First-principles data

r2SCAN predicts that VFeCoNi (No. 47) (remark: doubtful) has a density of states within about 0.2 eV of the Fermi level of 0.441 states/eV per atom, a mean Fermi velocity of 3.472 10⁵ m/s, a spin polarisation near the Fermi level of -87.87 %, a largest spin moment on one atom of 2.535 μB and an orbital moment of the most magnetic element of 0.048 μB.
EV93 predicts that HgIn$_{4}$P$_{4}$S (No. 160) has a hole mass (harmonic mean over directions) of 0.221 m_e.
HSE06 predicts that Mg$_{2}$CoCuO$_{6}$ (No. 146) has a largest spin moment on one atom of 1.067 μB.
B3PW91 predicts that C2H8CdN2O4Te2 (P21/c) (at 8 GPa) has a theoretical band gap of 3.38 eV.
r2SCAN gives Fe3Co3Pt2 (Fmmm) (remark: doubtful: it relaxed to a cell whose proportions differ from the given one's by over 8%) a volume of 12.7 Å³/atom.
PBEsol gives SrAs$_{2}$O$_{6}$ (No. 162) (under 7.5 GPa) a volume of 11.9 Å³/atom.
HSE06 predicts that K$_{2}$TiN$_{2}$ (No. 164) has a volume of 18.5 Å³/atom.
r2SCAN+rVV10 gives In2GeF4 (I4/mmm) a volume of 16.5 Å³/atom.
LDA gives Ca2AsI (P3m1) (+2.25% shear strain between [0001] and [1-100]) an energy relative to the unstrained cell of -0.587 meV/atom and a shear stress of -0.254 GPa.
HISS predicts that CuCo$_{2}$Al$_{3}$ (No. 139) (+2.25% [100]/[001] shear strain) has a theoretical band gap of 0.00 eV.
PET-OMAD-S (machine-learned potential) gives WN (P63mc) (-0.8% biaxial strain in the (0001) plane) a volume of 9.9 Å³/atom. Experiment gives unstrained WN (P-6m2) a volume of 10.23 Å³/atom (diffraction).
PBE0-1/3 gives NaScAs$_{2}$O$_{7}$ (No. 5) a theoretical band gap of 7.45 eV.
rSCAN predicts that CoFeAs (No. 216) has a density of states within about 0.2 eV of the Fermi level of 1.388 states/eV per atom, a mean Fermi velocity of 2.737 10⁵ m/s, a spin polarisation near the Fermi level of -50.60 % and a largest spin moment on one atom of 2.555 μB.
rev-vdW-DF2 predicts that C$_{36}$H$_{32}$O$_{4}$ (No. 2) (under 3 GPa) has a theoretical band gap of 3.28 eV.
LDA gives Ba$_{2}$YAgO$_{4}$ (No. 123) (under 20 GPa) a theoretical band gap of 1.01 eV.
HLE16 gives zircon LuVO$_{4}$ (+1% [110] uniaxial strain) a mean electron mass of 1.63 m_e.
PBEsol predicts that CeRu₂As₂ (I4/mmm, No. 139) (cell parameters taken from CeRu₂P₂) (remark: doubtful) has a density of states within about 0.2 eV of the Fermi level of 0.941 states/eV per atom.
PBEsol predicts that WCr$_{10}$ (No. 12) ((010) in-plane biaxial strain of -0.5%) has a density of states within about 0.4 eV of the Fermi level of 0.760 states/eV per atom, an energy relative to the unstrained cell of 1.055 meV/atom and a mean in-plane stress, positive in tension of -3.022 GPa.
SevenNet-l3i5 (machine-learned potential) predicts that Ru$_{5}$NiSi$_{6}$ (No. 12) (-1% [010] uniaxial strain) has an energy relative to the unstrained cell of 0.747 meV/atom and a uniaxial stress, positive in tension of -1.913 GPa.
HSE06 predicts that MgCd$_{2}$Te$_{3}$ (No. 9) (+0.5% [010] uniaxial strain) has a mean electron mass of 0.14 m_e.
optB88-vdW predicts that Nb$_{6}$Zn$_{7}$ (No. 166) (remark: doubtful: it includes the strain energy of another functional's geometry) has an energy of formation of -0.12 eV/atom.
EAM (force field) predicts that Ti6Co5Cu (Immm) has a volume of 14.3 Å³/atom.
HSE06 predicts that Pd10SeS7 (P1) has a theoretical band gap of 0.00 eV.
PBEsol gives CoCu$_{3}$C$_{6}$N$_{6}$ (No. 162) (lattice fixed to that of CoAg$_{3}$C$_{6}$N$_{6}$) (remark: doubtful: two programs disagree under PBEsol) a hole mass (harmonic mean over directions) of 1.994 m_e.